First-principles data

PET-MAD-S 1.6 (machine-learned potential) run on In3Ga2P5 (I-4m2) finished: mean atomic volume = 23.4 Å³/atom
MACE-MPA-0 (machine-learned potential) run on Sc2InGaO6 (R3), R3 order with 54% unlike pairs finished: mean atomic volume = 11.8 Å³/atom
MACE-MPA-0+D3(BJ) (machine-learned potential) run on tetragonal AlO3Sc (I4/mcm, tetragonal), at 6 GPa finished: mean atomic volume = 9.1 Å³/atom; vs experimental value: AlO3Sc (Pnma) at ambient pressure: volume = 9.30 Å³/atom (diffraction)
DFT-LDA run on trigonal ordered Si0.5Ge0.25Sn0.25 (P3m1, trigonal) finished: mean atomic volume = 22.9 Å³/atom
PET-OMAD-S (machine-learned potential) run on monoclinic ordered Si0.125Ge0.875 (Cm, monoclinic), (010) plane strained biaxially by +2% finished: mean atomic volume = 23.0 Å³/atom
DFT (PBE) run on orthorhombic LaNaO6Zr2 (Pmma, orthorhombic), Pmma chemical order, 67% hetero-pairs finished: mean atomic volume = 13.8 Å³/atom
PET-OMAD-S (machine-learned potential) run on A7 Sb finished: mean atomic volume = 29.8 Å³/atom; vs experimental value: volume = 30.21 Å³/atom (299 K, diffraction)
PET-OMAD-S (machine-learned potential) run on MgZnSe2 (P3m1), +0.8% biaxial strain in the (0001) plane finished: mean atomic volume = 24.5 Å³/atom
SevenNet-0 (machine-learned potential) run on rhombohedral Ga2InO6Y (R3, rhombohedral) finished: mean atomic volume = 12.0 Å³/atom
r²SCAN+rVV10 run on orthorhombic AlLaO3 (Imma, orthorhombic) finished: mean atomic volume = 10.8 Å³/atom; vs experimental value: AlLaO3 (Pm-3m): volume = 11.08 Å³/atom (diffraction)
rVV10 run on hexagonal ThZn2 (P6/mmm, hexagonal) finished: mean atomic volume = 22.0 Å³/atom; vs experimental value: volume = 21.23 Å³/atom (diffraction)
PET-OMAD-S (machine-learned potential) run on orthorhombic Si4TaTi3 (Pmmm, orthorhombic) finished: mean atomic volume = 14.6 Å³/atom
SevenNet-0 (machine-learned potential) run on hexagonal Te2TiZr6 (P-62m, hexagonal) finished: mean atomic volume = 22.4 Å³/atom
PBEsol+D3(BJ) run on 4H-CSi (P63mc, hexagonal) finished: mean atomic volume = 10.2 Å³/atom; vs experimental value: CSi (R3m): volume = 10.33 Å³/atom (diffraction)
r2SCAN meta-GGA run on hexagonal N2WZr (P-6, hexagonal) finished: mean atomic volume = 11.8 Å³/atom
DFT (PBEsol) run on tetragonal Ca2O6VZr (P4/mmm, tetragonal) finished: mean atomic volume = 12.3 Å³/atom